Calculated properties

When Li2V3O7 [P1, no. 1] is calculated with r²SCAN, the volume is 10.3 A^3/atom.
When TlScTe2 [R-3m, no. 166] is calculated with r²SCAN, the volume is 31.9 A^3/atom.
In the lab, BaFe2S3 (Cmcm) shows a volume of 21.70 Å³/atom (diffraction). We ran r2SCAN+rVV10 on BaFe2S3 [Amm2] and found that its volume is 21.9 A^3/atom.
When K2PtZn [P-3m1, no. 164] is calculated with r2SCAN+rVV10, the volume is 31.4 A^3/atom.
When CaYCrO4 [Aem2, no. 39] is calculated with r2SCAN+U, the volume is 12.0 A^3/atom.
When YBiCl6 [P-3, no. 147] is calculated with r2SCAN+rVV10, the volume is 24.3 A^3/atom.
When LuAlF6 [R-3, no. 148] is calculated with r²SCAN, the volume is 14.2 A^3/atom.
We ran r²SCAN on Cr3CAs [I4/mcm, no. 140] and found that its volume is 11.9 A^3/atom.